## CdHg3Te4 (P-4m2)
WC results
remark: without LO-TO splitting
highest Γ-point phonon frequency: 159 cm⁻¹

## AlVO4 (I41/a)
DFT-PBEsol results
remark: without LO-TO splitting
highest Γ-point phonon frequency: 826 cm⁻¹

## CuCNO (R3m)
MACE-MPA-0 (machine-learned potential) results
remark: without LO-TO splitting
highest Γ-point phonon frequency: 2317 cm⁻¹

## WMoS2Se2, sheet, +1.6% biaxial strain in its plane
GFN1-xTB (tight binding) results
remark: without LO-TO splitting
highest Γ-point phonon frequency: 395 cm⁻¹

## Al2NP (R3m), [11-20] axis strained uniaxially by -0.5%
PBE+D3 results
remark: without LO-TO splitting
highest Γ-point phonon frequency: 639 cm⁻¹

## TaP (P-6m2), with the lattice vectors of MoP
DFT-PBE results
remark: without LO-TO splitting
highest Γ-point phonon frequency: 415 cm⁻¹
expt.: unstrained TaP (I41md): highest zone-centre phonon = 411 cm⁻¹ (single crystal, Raman at room temperature)

## InTe, free-standing 2D crystal, biaxially strained in plane by -1%
DFT (LDA) results
remark: without LO-TO splitting
highest Γ-point phonon frequency: 215 cm⁻¹

## WS3 (Pm-3m), (111) in-plane biaxial strain of +1.2%
GFN1-xTB (tight binding) results
remark: without LO-TO splitting
highest Γ-point phonon frequency: 417 cm⁻¹